As1 Nb2 P1 in Imm2 by r2SCAN (remark: doubtful) => near-Fermi-level density of states (DOS, window half-width ≈ 0.2 eV) 0.155 states/eV per atom
Fe2 Ni3 Pt3 in P4mm, -2% biaxial strain in the (001) plane by PBEsol => strain perpendicular to the (001) plane 2.529 %
HfTiO4 in P21, -2.25% biaxial strain in the (001) plane by PET-OMat-S+D3(BJ) (machine-learned potential) => atomic volume 10.3 Å³/atom
lithium niobate in Pm-3m by MACE-MPA-0 (machine-learned potential) => K_0 177 GPa [experimental value: LiNbO3 (R3c): bulk modulus = 112 GPa]
Al6 Cu1 Ru5 in Cmmm, -2.4% uniaxial strain along [001] by PBEsol => longest Al bond length in the first coordination shell 3.128 Å, average transverse strain 0.721 %
Co6 Nb1 Ti1 in P4/mmm, -1.5% biaxial strain in the (001) plane by r2SCAN => strain perpendicular to the (001) plane 1.501 %
N3 Nb1 Ti1 Zr1 in I4mm, -1% biaxial strain in the (001) plane by PBE => strain perpendicular to the (001) plane 0.483 %
Pb4S3Se in C2/m by LDA (remark: doubtful: it includes the strain energy of another functional's geometry) => ΔE_f -0.57 eV atom⁻¹
NiSi in Pmmn, -2.4% biaxial strain in the (100) plane by PBEsol => a-axis lattice constant 3.102 Å, unit cell dimension b 3.179 Å, c-axis length 4.570 Å, D_calc 6.395 g/cm3, average nearest-neighbor distance 2.278 Å, smallest first-neighbour distance of silicon 2.278 Å [experimental value: NiSi (Pmmn): a = 3.027 Å (powder XRD, on the paper's own axes); unstrained NiSi (Pnma): density = 5.92 g/cm³]
K2SnGeCl6 in Pm, -1.5% biaxial strain in the (100) plane by r2SCAN => atomic volume 29.4 Å³/atom
cubic BaTiO3 in Pm-3m by HSE03 => computed bandgap 2.97 eV [experimental value: band gap = 3.41 eV (thermal gap from high-temperature equilibrium conductivity (above 600 C), conductivity minimum vs PO2)]
barium monogermanide in P63/mmc, started as NiAs type by LDA => atomic volume 33.8 Å³/atom [experimental value: BaGe (Cmcm): volume = 32.45 Å³/atom (diffraction)]
Ag1 As4 Li1 Nd2 in P-4m2 by PBE => a-axis lattice constant 4.015 Å, c-axis length 10.53 Å, D_calc 6.878 g/cm3, average nearest-neighbor distance 2.811 Å
Li1 Na1 O6 Ta1 V1 in R3, -1.2% biaxial strain in the (11-20) plane by PBE (remark: doubtful) => electron band mass 1.89 m_e
ScGa3O6 in Cm by LDA => electron band mass 0.30 m_e
Br1 F1 Na2 in Pmmn by PBE0 => computed bandgap 5.23 eV
Ag5NiSn2 in Pmm2 by PET-OMat-S (machine-learned potential) => ΔE_f 0.02 eV atom⁻¹
Pt1 S2 Se2 W1 in C2/m, at 1 GPa by r²SCAN+rVV10 => atomic volume 20.1 Å³/atom
C1 Hf2 N3 Nb2 in Pm by PET-OMat-S (machine-learned potential) (remark: without LO-TO splitting) => highest Γ-point phonon frequency 682 cm⁻¹
yttrium scandate in P63/mmc, on the lattice of YTiO3 by PBE => computed direct gap E_g,dir 3.341 eV
BaAl2SnO6 in R3 by MACE-MPA-0 (machine-learned potential) => ΔE_f -2.54 eV atom⁻¹
Ba1 Hf1 O7 Ti2 in Imma, at 4 GPa by r2SCAN (remark: doubtful: the result may have an error that comes from the set-up or the analysis) => m_h* (harmonic average over directions) 0.712 m_e
WNbO4 in Cmmm, -0.5% uniaxial strain along [010] by PBEsol => near-Fermi-level density of states (DOS, window half-width ≈ 0.2 eV) 0.474 states/eV per atom, strain energy 0.508 meV atom⁻¹, axial stress under uniaxial loading (tensile positive) -2.666 GPa
Mo4 S7 Se1 in Cm by r²SCAN+D3(BJ) => smallest first-neighbour distance of sulfur 2.392 Å, longest S bond length in the first coordination shell 2.405 Å